* intermetallic Fe5Pb (P-3m1, no. 164): DFT-HSE06 transverse acoustic velocity v_T in polycrystalline form 2.252 km s⁻¹, θ_D from the mean sound velocity 307.0 K
* phosphorus (R-3m, no. 166), at 2 GPa: DFT (LDA) theoretical direct band gap 2.205 eV; vs experiment: P (orthorhombic black phosphorus, Cmce) at ambient pressure: band gap 0.28 eV (powder, diffuse reflectance infrared spectroscopy)
* Ca3SbBr2Cl (P4/mmm, no. 123): WC (remark: doubtful: it includes the strain energy of another functional's geometry) formation energy referenced to the Pm-3m phases of Ca3SbBr3 and Ca3SbCl3 3.645 meV/atom
* MgLi2GeTe4 (I-4, no. 82), +2% biaxial strain in the (001) plane, other dimensions held: DFT-r2SCAN min. optical phonon freq. at Γ (imag. as negative) 47.11 1/cm, orientationally averaged electronic relative permittivity ε_r,∞ 5.956, directionally averaged long-wavelength refractive index 2.441
* InCdPSe (R3m, no. 160): AM05 average volume per atom 27.0 A^3/atom
* ScY2N3 (Immm): DFT-r2SCAN min. optical phonon freq. at Γ (imag. as negative) 60.52 1/cm
* CaInGaTe4 (I-4): DFT-PBEsol formation enthalpy -0.59 eV/atom
* WCu4Al (Cmmm): DFT-PBEsol D(E) averaged from about 0.2 eV below to about 0.2 eV above E_F 0.528 states/eV per atom, G_H 53.18 GPa, Hill-averaged Young's modulus 145.2 GPa, isotropically averaged Drude plasma energy 4.469 eV, ρ_0λ averaged over transport directions 10.83 10⁻¹⁶ Ω m², Hill-averaged Poisson ratio 0.366